Crystal	Symmetry	Theory	Atomic volume [Å³/atom]	expt.
Ta4Nb4Pb	Imm2	r2SCAN+rVV10	19	-
Ir3Co	Imm2	DFT (PBEsol)	13	-
Sn4P5N3	R3	DFT (r2SCAN)	17	-
Ni6Zn2C	Fm-3m	PET-OMat-S (machine-learned potential)	11	-
MgHfTiAg	Cmm2	DFT (r2SCAN)	19	-
BaPbHf2O6	Fm-3m	DFT (PBEsol)	14	-
ScGe2	P21/m	DFT (r2SCAN)	18	-
TaNbO4F2	Imm2	DFT (PBEsol)	15	-
Ca2BiSbO7	Imma	SOGGA11	14	-
CsPbBr3	Cmcm	DFT (r2SCAN)	39	CsPbBr3 (Pnma): volume 39.83 Å³/atom (diffraction)
LaNiCuSi2	I-4m2	DFT (PBEsol)	16	-
In2Al5GaP6Sb2	Cm	DFT (r2SCAN)	24	-